C2H10Cl2N2Pt (P4/mnc): calculated and measured properties

Volume. Calculations give 9.77 Å³/atom with r2SCAN+rVV10. In the lab it is 10.24 Å³/atom (293 K, diffraction).